First-principles data

formula	space group	case	functional	volume [Å³ per atom]	measured
Cd₂Si₂AsP₃	C2, monoclinic	-	r²SCAN	22	-
HgKCsTe	F4̄3m, cubic	-	r²SCAN	41	-
MnSe	Cmc2₁, orthorhombic	-	PBEsol+U	26	MnSe (P63mc): volume 24.70 Å³/atom (diffraction)
Bi₂S₃	R3̄c, rhombohedral	-	r²SCAN	28	Bi2S3 (Pnma): volume 25.36 Å³/atom (diffraction)
In₂Cd₂O₅	R3m, rhombohedral	-	LDA	14	-
MgCaBaTe₃	Cmcm, orthorhombic	-1.5% (100) biaxial strain	vdW-DF3-opt2	33	-
MoHfGe	Pnma, orthorhombic	+4.5% (100) biaxial strain	HSE	18	-
CdMgAt₄	I4₁/a, tetragonal	-	PET-MAD-S 1.6+D3(BJ) (machine-learned potential)	42	-
CoTi₂	I4/mmm, tetragonal	-	HSE	15	CoTi2 (Fd-3m): volume 12.70 Å³/atom (diffraction)
AlSnS2	R-3m	-	OFR2	21	-
Ba2N2H	C2/c	-1% biaxial strain in the (001) plane	GGA-PBEsol	20	-
InSc₃N₄	Pmmm, orthorhombic	+1.2% (010) biaxial strain	PET-OMat-S+D3(BJ) (machine-learned potential)	12	-
ZnGePAs	R3m, rhombohedral	at p = 4 GPa	optB86b-vdW	21	-
Zn2SnO4	I41/amd	at 9 GPa	SCAN+rVV10	10	-
Al₂CaO₄	P2₁/m, monoclinic	-1.2% uniaxial strain parallel to [100]	GGA-PBEsol	10	unstrained Al2CaO4 (P21/c): volume 12.73 Å³/atom (diffraction)
Zn₂SnMgTe₄	I4̄, tetragonal	-	r2SCAN+rVV10+SOC	33	-
Al₂TaTi₅C₄	P3m1, trigonal	-	MS-B86bl	13	-
HfSi	Cmcm, orthorhombic	-	rMS-RPBEl	17	HfSi (Pnma): volume 16.97 Å³/atom (diffraction)
HfTiCrN₃	Imm2, orthorhombic	-	r²SCAN	10	-
CsAuZnTe2	Cmme	-	PET-MAD-S 1.6 (machine-learned potential)	35	-
TlCu₂BSe₄	I4̄, tetragonal	-	r2SCAN0	21	-
Cu₂RhSc	I4/mmm, tetragonal	-	GGA-PBEsol	14	-
Tl2Al2SeTe3	P3m1	-	rVV10	33	-
AlRh₂Mg	P4/mmm, tetragonal	-	mBEEF	14	-